Hg4SiGe3Te4 (P3m1, trigonal), (0001) in-plane biaxial strain of -2.25%
functional: v2-sregTM
electronic density of states near the Fermi level (within about 0.4 eV): 0.242 states/eV per atom

Hf4AsPTe4 (C2/m, monoclinic)
functional: LDA
electronic density of states near the Fermi level (within about 0.4 eV): 0.343 states/eV per atom

TiTaGe (P4/nmm)
functional: HISS
electronic density of states near the Fermi level (within about 0.4 eV): 0.398 states/eV per atom

Ni4Ga4SiGe (C2/m, monoclinic)
functional: LDA
electronic density of states near the Fermi level (within about 0.4 eV): 0.299 states/eV per atom

InNiSb (F-43m)
functional: r2SCAN
electronic density of states near the Fermi level (within about 0.4 eV): 0.384 states/eV per atom

iridium diboride (Pmmn, orthorhombic)
functional: r2SCAN
electronic density of states near the Fermi level (within about 0.4 eV): 0.257 states/eV per atom

Cr-Mo-Ru compound Cr2MoRu (R-3m, rhombohedral)
functional: HSE06
electronic density of states near the Fermi level (within about 0.4 eV): 0.960 states/eV per atom
highest zone-center phonon frequency of the computed cell: 249.9 cm^-1

Ta-Ti-Co compound Ta2TiCo9 (P-3m1, trigonal), (0001) in-plane biaxial strain of -1.5%
functional: r2SCAN
electronic density of states near the Fermi level (within about 0.4 eV): 0.866 states/eV per atom
E_strain: 9.796 meV atom⁻¹
average in-plane normal stress (+ tensile, − compressive): -9.401 GPa

Sr-Zn-In-Ga compound SrZnInGa2 (C2, monoclinic)
functional: r2SCAN
electronic density of states near the Fermi level (within about 0.4 eV): 0.289 states/eV per atom

indium antimonide (Cmcm, orthorhombic), (010) in-plane biaxial strain of +3.6%
functional: HSE12s
electronic density of states near the Fermi level (within about 0.4 eV): 0.362 states/eV per atom
E_strain: 15.90 meV atom⁻¹
average in-plane normal stress (+ tensile, − compressive): 2.171 GPa

MgRuO4 (magnesium ruthenium oxide) (Pnc2, orthorhombic), (001) in-plane biaxial strain of -0.8%
functional: LDA
electronic density of states near the Fermi level (within about 0.4 eV): 0.591 states/eV per atom
E_strain: 1.226 meV atom⁻¹
average in-plane normal stress (+ tensile, − compressive): -2.009 GPa

Sc4Ti2MgZnN2 (I4/mmm, tetragonal)
functional: r²SCAN+D3(BJ)
electronic density of states near the Fermi level (within about 0.4 eV): 0.566 states/eV per atom

In6AsPS4 (C2/m, monoclinic)
functional: LDA
electronic density of states near the Fermi level (within about 0.4 eV): 0.281 states/eV per atom

Hf-Ta-Pt compound HfTaPt10 (C2/m, monoclinic)
functional: MS0
electronic density of states near the Fermi level (within about 0.4 eV): 0.745 states/eV per atom

Co2Al2Si (cobalt aluminum silicide) (C2/m, monoclinic)
functional: r2SCAN
electronic density of states near the Fermi level (within about 0.4 eV): 0.561 states/eV per atom

Y-Zn-In compound Y3Zn2In (P4/mmm, tetragonal)
functional: vdW-DF3-opt2
electronic density of states near the Fermi level (within about 0.4 eV): 0.785 states/eV per atom

Cr-Au compound CrAu4 (C2/m, monoclinic), (001) in-plane biaxial strain of +3%
functional: LDA
electronic density of states near the Fermi level (within about 0.4 eV): 0.536 states/eV per atom
max. atomic spin moment m_s: 3.407 μ_B
measured: unstrained CrAu4 (Au4X structure, I4/m): ordered moment 3.2 μB (for Cr, literature magnetic measurement)

ScInGeAl (P-1)
functional: HSE06
electronic density of states near the Fermi level (within about 0.4 eV): 0.329 states/eV per atom

Mg2Au2AlGa (P-4m2)
functional: SCAN
electronic density of states near the Fermi level (within about 0.4 eV): 0.370 states/eV per atom

In3Cr2NiO6 (indium chromium nickel oxide) (C2/m, monoclinic)
functional: r²SCAN+rVV10
remark: not the ground state
electronic density of states near the Fermi level (within about 0.4 eV): 0.378 states/eV per atom
spin polarisation of the electronic states near the Fermi level: 92.91 %
max. atomic spin moment m_s: 2.432 μ_B
ΔE_mix vs. R-3m InCrO2 and R-3m InNiO2: -10.61 meV atom⁻¹

Ti2VAlC2 (P3m1)
functional: PBEsol
electronic density of states near the Fermi level (within about 0.4 eV): 0.369 states/eV per atom
G_H: 138.7 GPa
modulus of elasticity (Hill average): 330.1 GPa
C11: 369.4 GPa
C12: 79.64 GPa
C13: 95.75 GPa

Ba2MnCo3Sb4 (barium manganese cobalt antimonide) (C222, orthorhombic)
functional: PBEsol+SOC
electronic density of states near the Fermi level (within about 0.4 eV): 0.912 states/eV per atom
max. atomic spin moment m_s: 3.102 μ_B
largest absolute orbital contribution to an atom's magnetic moment: 0.063 μ_B

Ti3Sn2S5Se5 (P3m1), at 4 GPa
functional: HSE06+D3(BJ)
electronic density of states near the Fermi level (within about 0.4 eV): 0.114 states/eV per atom

Sr3Ag2Cu2P4 (strontium silver copper phosphide) (P-3m1, trigonal)
functional: AM05
electronic density of states near the Fermi level (within about 0.4 eV): 0.383 states/eV per atom

Zr-Sc-Rh compound ZrScRh10 (C2/m, monoclinic), -2.25% [100] uniaxial strain
functional: r2SCAN
electronic density of states near the Fermi level (within about 0.4 eV): 1.069 states/eV per atom
E_strain: 5.046 meV atom⁻¹
σ (uniaxial, tension positive): -4.968 GPa

NbPtS3Se (Pm, monoclinic)
functional: GFN1-xTB (tight binding)
remark: doubtful: it relaxed to a cell whose proportions differ from the given one's by over 8%
electronic density of states near the Fermi level (within about 0.4 eV): 0.649 states/eV per atom

Sr4Sc4In3Ga (I4mm), +2% uniaxial strain along [110]
functional: optPBE-vdW
electronic density of states near the Fermi level (within about 0.4 eV): 0.790 states/eV per atom
E_strain: 1.130 meV atom⁻¹
σ (uniaxial, tension positive): 0.872 GPa

Ni-Pd compound Ni2Pd7 (Fmmm, orthorhombic)
functional: PBEsol
remark: doubtful: two programs disagree under PBEsol
electronic density of states near the Fermi level (within about 0.4 eV): 1.484 states/eV per atom
max. atomic spin moment m_s: 0.933 μ_B

Al3N2As (P63mc)
functional: mTASK
electronic density of states near the Fermi level (within about 0.4 eV): 0.050 states/eV per atom

pyrite-type NiAs2 (Pa-3)
functional: PBEsol
electronic density of states near the Fermi level (within about 0.4 eV): 0.278 states/eV per atom

NbGaPd2 (F222)
functional: PBEsol
electronic density of states near the Fermi level (within about 0.4 eV): 0.514 states/eV per atom
highest zone-center phonon frequency of the computed cell: 237.0 cm^-1

CrHfAs2 (chromium hafnium arsenide) (P-3m1, trigonal), (0001) in-plane biaxial strain of -2%
functional: N12
electronic density of states near the Fermi level (within about 0.4 eV): 0.632 states/eV per atom
max. atomic spin moment m_s: 2.228 μ_B
E_strain: 7.114 meV atom⁻¹
average in-plane normal stress (+ tensile, − compressive): -3.241 GPa